GGA-PBE predicts that sulvanite-type copper tantalum sulfide (lattice parameters set to Cu3TaSe4 values) (remark: without LO-TO splitting) has an ω_max(Γ) of 407 cm-1. When Cu3TaS4 (P-43m) is measured, the highest zone-centre phonon is 413 cm⁻¹ (nanostructure, Raman).
GGA-PBEsol predicts that SrCa3F8 in Pm-3m (remark: without LO-TO splitting) has an ω_max(Γ) of 393 cm-1.
MACE-MPA-0 (machine-learned potential) predicts that Fe2GaB2 in Cmmm (remark: without LO-TO splitting) has an ω_max(Γ) of 885 cm-1.
PET-OMat-S (machine-learned potential) predicts that hcp elemental silver in P6_3/mmc (remark: without LO-TO splitting) has an ω_max(Γ) of 158 cm-1.
LDA gives K2SiF6 in Fm-3m (-1% biaxial strain in the (111) plane) (remark: without LO-TO splitting) an ω_max(Γ) of 750 cm-1. Experiment gives unstrained K2SiF6 (Fm-3m) a highest zone-centre phonon of 740 cm⁻¹ (powder, infrared absorption in Nujol mull).
r²SCAN gives Sc2InN3 in P-3m1 (lattice parameters set to Sc2GaN3 values) (remark: without LO-TO splitting) an ω_max(Γ) of 706 cm-1.
GGA-PBEsol predicts that SnSi5 in Imm2 (-3% equibiaxial strain in (001)) (remark: without LO-TO splitting) has an ω_max(Γ) of 516 cm-1.
PET-OMAD-S+D3(BJ) (machine-learned potential) predicts that ordered In0.25Ga0.25Al0.5Sb in P-4m2 (remark: without LO-TO splitting) has an ω_max(Γ) of 332 cm-1.
SevenNet-0 (machine-learned potential) gives Bi2TaOsO8 in I-4 (remark: without LO-TO splitting) an ω_max(Γ) of 773 cm-1.
PET-MAD-S 1.6 (machine-learned potential) gives B20 cobalt monosilicide (+1.5% equibiaxial strain in (111)) (remark: without LO-TO splitting) an ω_max(Γ) of 432 cm-1. When unstrained CoSi (B20 cubic, P213) is measured, the highest zone-centre phonon is 423.4 cm⁻¹ (single crystal, 40 K, inelastic neutron scattering).
r²SCAN+rVV10 gives Ga2TeS in P-6m2 (remark: without LO-TO splitting) an ω_max(Γ) of 319 cm-1.
PET-OMAD-S (machine-learned potential) predicts that ordered W0.5Mo0.5S3 in P4mm (remark: without LO-TO splitting) has an ω_max(Γ) of 528 cm-1.
PET-OMAD-S (machine-learned potential) gives an atomically thin sheet of ZrSSe (remark: without LO-TO splitting) an ω_max(Γ) of 322 cm-1.
Tersoff (force field) gives 4H-Ge in P63/mmc (remark: without LO-TO splitting) an ω_max(Γ) of 330 cm-1. As measured, Ge (Fd-3m) has a highest zone-centre phonon of 301 cm⁻¹ (Raman spectroscopy).
GGA-PBE gives CuPt-ordered InGaAs2 in R3m (remark: without LO-TO splitting) an ω_max(Γ) of 234 cm-1.
PET-OMAD-S (machine-learned potential) gives BiSbO4 (bismuth antimonate) in I4_1/a (remark: without LO-TO splitting) an ω_max(Γ) of 670 cm-1. Experimentally, BiSbO4 (C2/c) has a highest zone-centre phonon of 783 cm⁻¹ (powder, Raman).
PW91 predicts that ordered Sc0.5In0.5N in P4/mmm (remark: without LO-TO splitting) has an ω_max(Γ) of 494 cm-1.
GGA-PBE gives Li3Bi (lithium bismuthide) in P6_3/mmc (-1.6% [0001] uniaxial strain) (remark: without LO-TO splitting) an ω_max(Γ) of 414 cm-1.
GGA-PBEsol gives Cu2NF in P-4m2 (remark: without LO-TO splitting) an ω_max(Γ) of 675 cm-1.
LDA predicts that TaSi in Cmmm (remark: without LO-TO splitting) has an ω_max(Γ) of 400 cm-1.
MACE-MPA-0 (machine-learned potential) gives CoNi2Ru in Cmmm (remark: without LO-TO splitting) an ω_max(Γ) of 242 cm-1.
r²SCAN gives chalcopyrite zinc germanium arsenide in I-42d (+1.5% [001] uniaxial strain) (remark: without LO-TO splitting) an ω_max(Γ) of 273 cm-1. In experiments on unstrained ZnGeAs2 (I-42d), the highest zone-centre phonon is 276 cm⁻¹ (room-temperature micro-Raman).
PET-OMAD-S+D3(BJ) (machine-learned potential) predicts that MgZn2S3 in P3m1 (remark: without LO-TO splitting) has an ω_max(Γ) of 394 cm-1.
GGA-PBE gives Zn3SSeTe in P3m1 (remark: without LO-TO splitting) an ω_max(Γ) of 293 cm-1.
GGA-PBEsol predicts that stishovite (silicon dioxide) in P4_2/mnm (-1.2% [110] uniaxial strain) (remark: without LO-TO splitting) has an ω_max(Γ) of 941 cm-1. As measured, unstrained SiO2 (rutile (stishovite), P42/mnm) has a highest zone-centre phonon of 967 cm⁻¹ (Raman scattering).
r²SCAN gives Si4C3Ge in P-43m (remark: without LO-TO splitting) an ω_max(Γ) of 665 cm-1.
GGA-PBEsol predicts that Li8ZrO6 in R-3 (remark: without LO-TO splitting) has an ω_max(Γ) of 668 cm-1.
GGA-PBEsol predicts that Ca6N2PSb in P4/mmm (remark: without LO-TO splitting) has an ω_max(Γ) of 493 cm-1.
PBE+D3(BJ) gives AlBNSb in P-6m2 (remark: doubtful; without LO-TO splitting) an ω_max(Γ) of 940 cm-1.
r²SCAN+D3(BJ) predicts that 2H-tungsten diselenide in P6_3/mmc (remark: without LO-TO splitting) has an ω_max(Γ) of 311 cm-1. Measurements on WSe2 (P63/mmc) find a highest zone-centre phonon of 310 cm⁻¹ (resonant Raman scattering).
PET-OMAD-S (machine-learned potential) predicts that CsBiO2 in C2/c (on the lattice of RbBiO2) (remark: without LO-TO splitting) has an ω_max(Γ) of 529 cm-1.
optB88-vdW gives NbP (niobium phosphide) in P-6m2 (remark: without LO-TO splitting) an ω_max(Γ) of 356 cm-1. Measurements on NbP (I41md) find a highest zone-centre phonon of 391 cm⁻¹ (single crystal, Raman at room temperature).